CuGaTi₂S₆ in No. 146
functional: vdW-DF-cx
remark: doubtful: it includes the strain energy of another functional's geometry
E_form: -1.11 eV per atom

YAlN₂ in No. 12
functional: PET-MAD-S 1.6 (machine-learned potential)
mean atomic volume: 11.7 Å^3/atom

CdCl₃ in No. 5
functional: HSE
calculated minimum direct band gap: 4.212 eV

Sr2Ca2Ga3GeN4 in Pm
functional: GGA-PBEsol
average distance from the Ga site to the atoms in its nearest-neighbour shell: 1.853 Å

SnSi₅N₈ in No. 6, +6.75% [010]/[001] shear strain
functional: GFN1-xTB (tight binding)
remark: doubtful
conduction-band effective mass: 1.17 m₀

C₈H₁₄O₆Se₂ in No. 2
functional: HSE06+BSE
binding energy E_b of the lowest-energy direct exciton: 2.899 eV
energy of the first bright exciton: 3.679 eV
refractive index at 589 nm including excitonic effects: 1.784

HfSnSe4 in P-3m1
functional: LDA
mean atomic volume: 24.0 Å^3/atom

C14 YOs₂ in No. 194, ε_biax = +2.4% in the (0001) plane
functional: PET-OMAD-S (machine-learned potential)
mean atomic volume: 17.8 Å^3/atom

sodium azide in No. 166
functional: RPA@r2SCAN
remark: doubtful: it includes the strain energy of another functional's geometry
E_form: 0.02 eV per atom
measured: formation enthalpy = 21.71 kJ/mol (298.15 K, evaluated thermochemical data)

Cs2Cu2Cd2Se3S in Cm
functional: HSE
conduction-band effective mass: 0.28 m₀

UAs in Fm-3m
functional: LDA
bulk modulus K: 109 GPa
measured: bulk modulus = 100.7 GPa (6-coordinated)

Ni₂Al in No. 139
functional: GGA-PBEsol
mean atomic volume: 11.2 Å^3/atom

Cs3SF in Pm-3m
functional: GGA-PBEsol
hole effective mass (harmonic mean over directions): 0.786 m₀
arithmetic mean of the Voigt and Reuss shear moduli: 9.74 GPa
VRH Young's modulus: 25.27 GPa
C11: 45.87 GPa
C12: 8.30 GPa

PdAu₂F₅ in No. 12
functional: vdW-DF-cx
calculated band gap: 0.00 eV

LiZn₂GaS₄ in No. 121, ε_biax = -2.4% in the (100) plane
functional: HSE
mean atomic volume: 19.5 Å^3/atom

NbGeC₂ in No. 156
functional: r²SCAN
mean atomic volume: 13.2 Å^3/atom

Fe5Ge in P-3m1
functional: PET-OMat-S (machine-learned potential)
mean atomic volume: 11.7 Å^3/atom

Sc₂InSbO₆ in No. 146
functional: HSE
calculated band gap: 3.11 eV

cesium sodium scandium chloride in No. 123, P4/mmm ordering, 33% unlike pairs
functional: TPSS
remark: doubtful: it includes the strain energy of another functional's geometry
ΔE relative to the Fm-3m configuration: 90.05 meV atom⁻¹

ScBN₂ in No. 12, +2% uniaxial strain parallel to [100]
functional: PET-OMat-S (machine-learned potential)
energy relative to the unstrained structure: 3.876 meV atom⁻¹
σ (uniaxial, tension positive): 6.551 GPa

Hf₄Ru₂NiGa in No. 166
functional: GGA-PBEsol
density of states within about 0.2 eV of the Fermi energy: 0.690 states/eV per atom

C₁₂H₄I₄O₂S₄ in No. 2, external pressure of 2 GPa
functional: r2SCAN+rVV10
remark: without LO-TO splitting
highest phonon wavenumber at q = 0 (without LO–TO splitting): 3232 cm⁻¹

Ag₁₂Ga₃Sn in No. 123
functional: GGA-PBEsol
E_form: -0.03 eV per atom

La-327 in No. 139
functional: PBEsol+DMFT
calculated band gap: 0.00 eV

MgAu5P in P4/mmm
functional: GGA-PBEsol
density of states within about 0.2 eV of the Fermi energy: 0.334 states/eV per atom

ZrIr2Co in P4/mmm
functional: PET-OMat-S (machine-learned potential)
arithmetic mean of the Voigt and Reuss shear moduli: 133.8 GPa
VRH Young's modulus: 337.4 GPa
C11: 364.3 GPa
C12: 162.2 GPa
C13: 177.4 GPa
C33: 354.9 GPa

Ba₂IrO₄ in No. 139, ε_biax = +1.6% in the (100) plane
functional: r²SCAN
cell parameter along the c axis: 13.57 Å
ρ: 8.054 g cm⁻³
mean nearest-neighbour distance: 2.235 Å
d_min(Ir–first shell): 1.980 Å
largest Ir–ligand distance in the first coordination shell: 2.074 Å
ε_zz (z normal to the (100) plane): -1.254 %
measured: unstrained Ba2IrO4 (K2NiF4-type layered perovskite, tetragonal, I4/mmm): a = 4.03, c = 13.333 Å

Hf4Ag3AuCu16 in P-43m, at 4.5 GPa
functional: GGA-PBEsol
density of states within about 0.4 eV of the Fermi energy: 0.432 states/eV per atom

Ruddlesden-Popper Ba₂ZrO₄, +3% [001]/[100] shear strain
functional: GGA-PBEsol
remark: doubtful
conduction-band effective mass: 0.53 m₀

Bi₂RuFeO₆ in No. 123
functional: mTASK
density of states within about 0.2 eV of the Fermi energy: 0.211 states/eV per atom
spin polarization near the Fermi level: -77.21 %
maximum local spin moment: 4.198 Bohr magnetons

LiCuAg₃Zn₄ in No. 44
functional: HSE
calculated band gap: 0.00 eV

Ba2CaTaSe6 in C2/m
functional: GGA-PBEsol
density of states within about 0.2 eV of the Fermi energy: 0.322 states/eV per atom